Simulation summary

Task: estimate the DFT-r2SCAN result for Y3GaN (space group Pm-3m).
Answer: shear modulus μ 71 GPa and elastic modulus (E) 171 GPa

Q: What does AMSET without the carriers' screening of phonons (r2SCAN's bands fitted to HSE06's, with spin-orbit coupling) give for Ag2Ga2SSe3 (space group C2, no. 5)?
A: The polar optical phonon (POP) fraction of intrinsic hole scattering at 600 K is 92 %, the AMSET p-type PF_best/PF_worst at 600 K and the optimal doping for the best axis is 1.4, the p-type PF_max (AMSET, best axis, 600 K) is 8.2 μW/(cm K²), the electrical conductivity σ computed with AMSET for 10¹⁹ cm⁻³ hole doping at 600 K is 15 S/cm and the hole mobility at p = 10¹⁹ cm⁻³ and 600 K (AMSET) is 9 cm²/(V s).

Q: What does r2SCANh give for Ba3CaNb2O9 (space group P-3m1)?
A: The volume per atom is 14.7 A^3/atom.

Task: estimate the DFT-r2SCAN result for the Nb-Ga compound Nb2Ga3 (space group P4/m, no. 83).
Answer: ΔH_f -0.33 eV per atom

Task: estimate the Eliashberg theory (on r2SCAN's linear response, with PBEsol's spin-orbit correction) result for WNi4 (space group I4/m).
Answer: γ (r2SCAN, with SOC correction if any) 13.50 mJ/(mol K²), anisotropic Eliashberg T_c (r2SCAN, with any spin-orbit correction) 0.0 K, electron-phonon interaction constant λ 0.24, superconducting transition temperature from isotropic Eliashberg theory 0.0 K, r2SCAN λ⟨ω²⟩ with spin-orbit correction where applied 139 meV² and Allen-Dynes logarithmic average frequency ω_ln (r2SCAN, any SOC correction included) 21.7 meV

As measured, Sr3Al2Si2 (Immm) has a volume of 26.64 Å³/atom (diffraction).
Task: estimate the DFT-PBEsol result for Sr3Al2Si2 (strontium aluminum silicide) (space group Immm, no. 71).
Answer: volume per atom 27.0 A^3/atom

Task: estimate the Boltzmann equation in r2SCAN result for ordered Cd0.75Zn0.25O (space group Pmn2_1, no. 31).
Answer: Wigner coherence term as a fraction of the total lattice thermal conductivity at 300 K (r2SCAN, Boltzmann transport) 3.37 %, ratio of κ_L in the most conductive direction to that in the least conductive at 300 K (Boltzmann transport, r²SCAN) 1.46, lowest directional κ_L at 300 K (r2SCAN, phonon BTE) 5.63 W/(m K), r2SCAN BTE mode-averaged phonon linewidth normalized by frequency at 300 K 1.28 % and avg. lattice thermal conductivity (LTC) at 300 K with the r2SCAN meta-GGA 6.79 W/(m K)

Task: estimate the r2SCAN+U result for LiVSiO4 (space group Cmcm).
Answer: maximum local moment m_max 1.52 μ_B, volume magnetization μ_0M 0.00 T and energy of the lowest non-ferromagnetic order relative to the ferromagnetic state -42 meV per magnetic atom

Q: What does r2SCAN+U+rVV10 give for NiO4Sb2 (space group P4_2/mbc, no. 135)?
A: The bulk modulus is 69 GPa.

Q: What does DFT-r2SCAN give for the Li-Cd-Tl compound Li6Cd3Tl (space group P2_1/m, no. 11)?
A: The mass density is 5.31 g/cm3, the energy relative to competing phases is 24 meV/atom, the crystal binding energy relative to isolated atoms is 1.72 eV per atom and the N(E_F) is 0.29 per eV per atom.

When NaMgSb (P4/nmm) is measured, the volume is 27.57 Å³/atom (diffraction).
Q: What does rev-vdW-DF2 give for NaMgSb (sodium magnesium antimonide) (space group P4/nmm, no. 129)?
A: The volume per atom is 27.3 A^3/atom.

Q: What does r2SCAN+DMFT at 600 K with a fixed double counting give for the Co-Ni-Ga compound CoNiGa2 (space group P4/mmm, no. 123) (remark: with mostly assumed scattering)?
A: The electronic contribution to the thermal conductivity of the paramagnetic phase at 600 K (DMFT) is 52.6 W/(m K).

Task: estimate the r2SCAN+rVV10 result for the (101) surface plane of Sc2GaS (scandium gallium sulfide) (space group Cmcm, no. 63).
Answer: work function Φ 3.70 eV

Q: What does DFT-HSE06 give for ordered Ge0.4375Si0.5625 (space group P1, no. 1)?
A: The calculated smallest direct gap is 1.21 eV, the mass density is 3.72 g/cm3 and the energy relative to competing phases is 12 meV/atom.

Task: estimate the DFT-r2SCAN result for the (131) surface plane of monoclinic C5Nb6.
Answer: work function Φ 3.66 eV

In the lab, Cd2O7Ta2 (Fd-3m) shows a volume of 12.71 Å³/atom (diffraction).
Q: What does DFT-r2SCAN give for pyrochlore Cd2O7Ta2?
A: The volume per atom is 12.8 A^3/atom.